Eu3Ga2 (C2/c): calculated and measured properties

### Volume
| source | value | notes |
|---|---|---|
| lab | 30.24 Å³/atom | diffraction |
| DFT (r2SCAN) | 28.47 Å³/atom | calculated |